wurtzite MgTe in P63mc, no. 186, under biaxial strain of -4.5% in the (0001) plane, other dimensions fixed; LDA; strain-induced change in total energy: 40.15 meV atom⁻¹; average in-plane normal stress (+ tensile, − compressive): -4.733 GPa
InP in P63/mmc, no. 194; LDA; K0: 85 GPa; vs experiment: InP (F-43m): bulk modulus = 71 GPa (from measured elastic constants)
In2PAs in P-4m2, no. 115; GGA-PBEsol; total energy with respect to the P3m1 structure: -7.03 meV atom⁻¹
SnSi3O8 in P2/m, no. 10, ε_[001] = +1.5%, uniaxial; GW (G₀W₀@PBE); calculated electronic band gap: 5.27 eV
Ni4Si3Ge in Pm, no. 6, ε_[100] = +2%, uniaxial; GGA-PBEsol; calculated electronic band gap: 0.00 eV
In2Ga3AlAs6 in P3m1, no. 156, (0001) biaxial strain, ε = +1%; LDA; strain-induced change in total energy: 2.114 meV atom⁻¹; average in-plane normal stress (+ tensile, − compressive): 1.385 GPa
SrSnBr4 in P4/nmm; rVV10; lowest zone-center optical phonon frequency (negative if imaginary): -38.24 1/cm
Mg2ZnO3 in P-6m2, no. 187, (0001) biaxial strain, ε = +0.5%; rigid-ion Morse (force field); strain-induced change in total energy: 0.460 meV atom⁻¹; average in-plane normal stress (+ tensile, − compressive): 1.308 GPa
rock-salt RbCl; GGA-PBE; density ρ: 2.675 g/cm³; average nearest-neighbor distance: 3.348 Å; lattice parameter a: 6.696 Å; Rb-site bond length averaged over the 6 nearest neighbours: 3.348 Å; vs experiment: density = 2.8 g/cm³ (halite type), a = 6.592 Å (NaCl type, powder, 299 K, X-ray diffraction)
2H-NbS2 in P63/mmc; GGA-PBE; density of states N(E) averaged over approximately EF ± 0.2 eV: 0.867 states/eV per atom
GeSi4C5 in P3m1, no. 156; MACE-MPA-0 (machine-learned potential); lowest zone-center optical phonon frequency (negative if imaginary): 122.5 1/cm
Ga3PAs2 in Cmc21; PET-MAD-S 1.6 (machine-learned potential); mean atomic volume: 21.9 A^3/atom
CoNiSi4 in R-3m; GGA-PBE; mean atomic volume: 13.0 A^3/atom
SiGe in Pm, no. 6, ε_[010] = +0.8%, uniaxial; GGA-PBE; calculated minimum direct band gap: 0.253 eV
YVB4 in Pbam, no. 55; GGA-PBE; mean atomic volume: 10.0 A^3/atom
Be12Mn in I4/mmm; GGA-PBEsol (remark: doubtful: it includes the strain energy of another functional's geometry); formation energy per atom: -0.07 eV/atom
Si3C2Ge in I-4m2, no. 119; PET-MAD-S 1.6 (machine-learned potential); lowest zone-center optical phonon frequency (negative if imaginary): 198.1 1/cm
rock-salt SrO; GW (G₀W₀@LDA); calculated electronic band gap: 5.30 eV; vs experiment: band gap = 5.8 eV
CdGeN2 in P3m1, no. 156, (10-10) biaxial strain, ε = +1%; MACE-MPA-0 (machine-learned potential); mean atomic volume: 14.1 A^3/atom
Ni2AgCu3 in Pm, no. 6; MACE-MPA-0 (machine-learned potential); formation energy per atom: 0.11 eV/atom
Na2CaNI in P4/mmm, no. 123, ε_[100] = -1.5%, uniaxial; PBE+D2; strain-induced change in total energy: 1.005 meV atom⁻¹; uniaxial stress σ (positive in tension): -0.951 GPa
CoAgAl in P3m1, no. 156; GGA-PBEsol; mean atomic volume: 13.9 A^3/atom
γ-GaSe; HSE06@PBE; calculated electronic band gap: 1.69 eV; vs experiment: band gap = 2.0 eV
CaMn2PAs in P3m1, no. 156, at 2 GPa; GGA-PBEsol; density of states N(E) averaged over approximately EF ± 0.2 eV: 0.627 states/eV per atom; highest spin magnetic moment among all atomic sites: 2.889 Bohr magnetons